Simulation summary

With r²SCAN, we obtain for Y$_4$B$_5$F$_4$ (space group Amm2, No. 38) a volume of 13.5 Å³/atom.
Calculations on In3AsSe3 (space group R3m) with r2SCAN+rVV10 yield an energy above competing phases of 1 meV/atom.
With r²SCAN, we obtain for Au$_3$TlPbSb$_2$ (space group R-3m, No. 166) a formation energy of -0.04 eV/atom.
With HSE, we obtain for orthorhombic GeS (space group Pnma) a calculated least direct gap of 1.76 eV. Experimentally, it has a smallest direct gap of 1.6 eV (single crystal, room-temperature absorption).
With r2SCAN+rVV10, we obtain for In$_3$IBr$_2$ (space group Cmcm, No. 63) a static dielectric constant of 52.3.
Calculations on Pt$_5$SnSi (space group P4/mmm, No. 123) with r²SCAN yield a magnetic moment of 0.00 μB/atom.
With r²SCAN, we obtain for OsGa3 (space group P42/mnm) a formation energy of -0.29 eV/atom. Experiment gives OsGa3 (P42/mnm) a formation enthalpy of -110 kJ/mol (298 K, direct synthesis calorimetry).
With r²SCAN, we obtain for CsNb$_3$Te$_6$ (space group P-1, No. 2) (wavelength: 555, thickness: 200) a share of sunlight that a flat surface absorbs of 65 %, a transmittance of daylight through a film 200 nm thick of 0.0 %, a width of the hyperbolic range of photon energy of 0.00 eV and a contrast of the reflectance between polarisations at 555 nm of 16 points.
Calculations on Ba$_2$Au$_3$Zn (space group P-6m2, No. 187) with GGA-PBEsol yield a resistivity at 300 K of 47.7 μΩ cm.
With phonons alone in r2SCAN, at 300 K, we obtain for CaLa$_2$SbPo$_2$ (space group P-3m1, No. 164) a mean free path of electrons at 300 K in r2SCAN of 10.1 nm.
With HSE, we obtain for Si7PH7 (space group Pm) a calculated band gap of 2.30 eV.
Calculations on LiPt$_2$Zn (space group P4/mmm, No. 123) with GGA-PBEsol yield a resistivity at 300 K of a square wire 8 nm wide of 18.1 μΩ cm.
With HSE, we obtain for Ru2Ge3 (space group Pbcn) a calculated band gap of 0.87 eV. When it is measured, the band gap is 0.52 eV (low-temperature, thermal gap).
Calculations on CsSnCl3 (space group R3c) with r2SCAN+rVV10 yield a calculated band gap of 3.01 eV. In experiments on CsSnCl3 (cubic perovskite, Pm-3m), the band gap is 2.83 eV (powder, 300 K, UV-visible diffuse reflectance).
Calculations on Ca$_3$Cu$_2$Be$_2$As$_4$ (space group P-3m1, No. 164) with r2SCAN+rVV10 yield a density of 4.52 g/cm³, an energy above competing phases of 25 meV/atom, a cohesive energy of 4.02 eV/atom and a states at Fermi level of 0.03 per eV per atom.
Calculations on KCuHfSe3 (space group Cmcm) with r2SCAN+rVV10 with independent particles and HSE06's gap yield an electronic permittivity by independent particles of 7.84, a spread of the onset of absorption between polarisations of 1.02 eV, a limiting solar efficiency of a film 500 nm thick of 29.3 % and an absorption coefficient at 589 nm of 3.83 per μm.